Computed values

With r2SCAN+D3(BJ), we obtain for the (110) surface of CsCl-type LiAg (Pm-3m) (4.4 Å film) a surface energy of 0.9 J/m².
With HSE06@PBE, we obtain for the LiC(010) surface (Immm) (16.9 Å slab) an electron affinity of 3.2 eV.
With GGA-PBE, we obtain for KLiTa2O6 (R3) a calculated band gap of 2.7 eV.
With GGA-PBEsol, we obtain for a sheet of ZrV2O6H2 (P-3m1) (1 layer) a calculated band gap of 2.7 eV.
With r²SCAN, we obtain for a substitutional Pt impurity at the In site (Pt_In) in InAlO₂ (P6₃/mmc) (substitution level 1/8) (remark: doubtful: it includes the strain energy of another functional's geometry) a substitution energy of 0.1 eV.
When YNbO4 (C2/c) is measured, the density is 5.52 g/cm³ and a = 7.645, b = 10.999, c = 5.317 Å (structure refinement by Weitzel & Schröcke, on the paper's own axes). With GGA-PBEsol, we obtain for fergusonite YNbO4 (C2/c) a density of 5.632 g/cm³, a mean distance to the nearest neighbour of 1.951 Å, a lattice constant a of 6.998 Å, a lattice constant b of 10.91 Å, a lattice constant c of 5.057 Å and a β of the conventional cell of 131.3 °.
Calculations on the c-BN(110) surface (6.4 Å slab) with GGA-PBE yield an ionization potential of 6.5 eV.
In experiments on bulk GaAs (sphalerite, F-43m), the band gap is 1.43 eV (at Γ). With GGA-PBEsol, we obtain for the (110) surface of zinc-blende GaAs (F-43m) (16.3 Å film) a calculated band gap of 0.7 eV.